Simulation summary

Compound	Space group	Theory	V/N [Å^3/atom]	experiment
tetragonal W-Ru-Ni compound WRuNi₂	No. 139	r2SCAN	12.5	-
orthorhombic ordered ZrI₂.₅Br₀.₅	No. 38	optB88-vdW	37.1	-
K2LiScCl6	I4/m	PBEsol	24.1	-
Mo2WNi3P3	Amm2	MACE-MPA-0 (machine-learned potential)	12.1	-
orthorhombic ordered Ba₀.₅Ca₀.₅Pb₂	No. 62	HSE06	34.0	-
monoclinic Pd-Ag-Hg compound Pd₆Ag₇Hg	No. 5	r2SCAN	16.4	-
monoclinic Y₂NBr₃	No. 12	r2SCAN	26.8	-
monoclinic ZrSnS₂Te₂	No. 12	rev-vdW-DF2	26.0	-
monoclinic Cs₂CeIBr₅	No. 8	SevenNet-l3i5 (machine-learned potential)	43.3	-
L12 FePt3	Pm-3m	GAM	15.2	volume = 14.42 Å³/atom (diffraction)
tetragonal potassium lanthanum tin oxide KLaSn₂O₆	No. 123	MACE-MPA-0 (machine-learned potential)	13.8	-
Ta4WC5	I4/mmm	PBEsol	10.8	-